Simulation summary

We ran MACE-MPA-0 (machine-learned potential) on Chevrel-phase Mo₆LaSe₈ and found that its E_form is -0.76 eV atom⁻¹.
We ran SCAN on Ti4Si3Ge (space group Fmmm) (remark: doubtful: it includes the strain energy of another functional's geometry) and found that its E_form is -0.52 eV atom⁻¹.
We ran PET-OMat-S (machine-learned potential) on the scandium aluminum nitride Sc₅Al₂N₇ (space group R3̄m, #166) and found that its E_form is -1.71 eV atom⁻¹.
When the lanthanum indium antimonide LaInSb (space group I4₁md, #109) is calculated with revPBE, the E_form is -0.58 eV atom⁻¹.
When Mg3Cd2O5 (space group R-3m) is calculated with MACE-MPA-0 (machine-learned potential), the E_form is -2.11 eV atom⁻¹.
When copper magnesium tin sulfide (space group P3̄m1, #164) is calculated with DFT (PBE), the E_form is -0.39 eV atom⁻¹.
When the vanadium tungsten niobium oxide VWNbO₆ (space group Cm, #8) is calculated with revPBE (remark: doubtful: it includes the strain energy of another functional's geometry), the E_form is -2.05 eV atom⁻¹.
When the yttrium scandium indium nitride YSc₂In₃N₆ (space group Cm, #8) is calculated with DFT (PBEsol), the E_form is -0.89 eV atom⁻¹.
When CdZn₅S₅Se (space group P3m1, #156) is calculated with DFT (PBE), the E_form is -0.74 eV atom⁻¹.
When Mg₄TiSiO₈ (space group F4̄3m, #216) is calculated with DFT-LDA (remark: doubtful: it includes the strain energy of another functional's geometry), the E_form is -3.18 eV atom⁻¹.
We ran DFT (PBE) on ferroelectric LiTaO3 (space group R3c) and found that its E_form is -2.69 eV atom⁻¹. Experiment gives it a formation enthalpy of -1416 kJ/mol (rhombohedral, powder, 298 K, oxide melt solution calorimetry with thermochemical cycle).
We ran MACE-MPA-0 (machine-learned potential) on Sr₂GaSbO₆ (space group P4/mcc, #124) and found that its E_form is -2.35 eV atom⁻¹.
When the zinc iron gallium oxide Zn₄FeGaO₇ (space group P6₃/mmc, #194) is calculated with PBE+U, the E_form is -1.83 eV atom⁻¹.
We ran SevenNet-l3i5 (machine-learned potential) on SnGe₂Te₃ (space group P3m1, #156) and found that its E_form is -0.15 eV atom⁻¹.
When indium monotelluride (space group C2/m, #12) is calculated with PBEsol+D3(BJ), the E_form is -0.25 eV atom⁻¹. In the lab, InTe (I4/mcm) shows a formation enthalpy of -71.2 kJ/mol, or -0.369 eV/atom (298.15 K, direct synthesis in a calorimetric bomb).
We ran DFT (PBE) on NaAgO (space group I4/mmm) (started as I-4m2) and found that its E_form is -0.84 eV atom⁻¹.
We ran SevenNet-l3i5 (machine-learned potential) on TaSbS5 (space group I4mm) and found that its E_form is -0.13 eV atom⁻¹.
When the molybdenum rhenium sulfide MoReS₄ (space group P3̄m1, #164) is calculated with PBE+D3(BJ), the E_form is -0.71 eV atom⁻¹.
When Ga₃B₅N₆P₂ (space group P3m1, #156) is calculated with r²SCAN+rVV10, the E_form is 0.09 eV atom⁻¹.
When the Sc-Ni-Cu compound ScNi₂Cu₄ (space group Pnma, #62) is calculated with DFT (PBE), the E_form is -0.15 eV atom⁻¹.
We ran PBE+D3(BJ) on Hg₂PI (space group P3m1, #156) and found that its E_form is -0.09 eV atom⁻¹.
We ran optB88-vdW on the molybdenum rhenium selenide MoReSe₄ (space group Cm, #8) and found that its E_form is -0.37 eV atom⁻¹.
We ran rVV10 on GeSb2Te4 (space group R3m) and found that its E_form is -0.11 eV atom⁻¹. In experiments on GeSb2Te4 (phase not stated), the formation enthalpy is -92 kJ/mol.
When the gold scandium selenide AuScSe₂ (space group I4₁/amd, #141) is calculated with WC (remark: doubtful: it includes the strain energy of another functional's geometry), the E_form is -0.89 eV atom⁻¹.